DFT results

With PBEsol, we obtain for In3P2Sb (P3m1) (+1% biaxial strain in the (0001) plane) a unit-cell edge length a of 4.335 Å, a c-axis lattice parameter of 10.51 Å, a D_calc of 5.128 g/cm³, an average nearest-neighbor distance of 2.588 Å, a minimum distance from P to its nearest neighbors of 2.535 Å and a distance from phosphorus to the furthest atom in its first coordination sphere of 2.614 Å.
With Stillinger-Weber (force field), we obtain for Cd6SSe5 (P3m1) a Hill-averaged shear modulus GH of 32.73 GPa, an aggregate Young's modulus Y (VRH) of 81.88 GPa, a c11 of 100.3 GPa, a c12 of 34.09 GPa, a c13 of 29.84 GPa and a c33 of 104.6 GPa.
Calculations on In3NAs2 (I-4m2) with LDA yield a volume per atom of 22.4 Å³/atom.
Calculations on K2NiF4-type Ca2SiO4 with r2SCAN yield a theoretical Eg (direct) of 5.691 eV.
Experiment gives unstrained BiSe (Fm-3m) a volume of 26.87 Å³/atom (diffraction). Calculations on nevskite (BiSe) (-1.6% biaxial strain in the (0001) plane) with PBE+D3(BJ) yield a volume per atom of 28.6 Å³/atom.
With r2SCAN, we obtain for MnFe3Ni3Co (Pmm2) (at 3 GPa) a density of states N(E) averaged over approximately EF ± 0.4 eV of 0.785 states/eV per atom, a spin polarization near the Fermi level of -63.49 % and a max. atomic spin moment ms of 3.411 μB.
Calculations on FePtB (Ima2) (on the lattice of FeNiB) with LDA yield a net spin moment of 0.46 μ_B/atom.
Calculations on a 2D sheet of In3GaSe4 (+1% biaxial strain in its plane) with revPBE+D3 (remark: doubtful) yield an ionization energy of 5.56 eV.
Calculations on Hg3STe2 (P3m1) with Stillinger-Weber (force field) (remark: without LO-TO splitting) yield a highest-frequency Γ mode without LO–TO splitting of 320 cm-1.
Calculations on NaMgAs (P4/nmm) (-2.25% biaxial strain in the (001) plane) with optB86b-vdW yield a strain energy of 6.376 meV per atom and an average in-plane stress (σxx + σyy)/2 (tensile > 0) of -1.922 GPa.
With PBE, we obtain for Er2MnGa10 (I4/mmm) a ΔHf of -0.26 eV atom⁻¹.
Calculations on Mg6CdZnO8 (P2/m) (+1.5% biaxial strain in the (010) plane) with r2SCAN yield a distance from cadmium to the furthest atom in its first coordination sphere of 2.293 Å and a lattice strain perpendicular to the (010) planes of -0.775 %.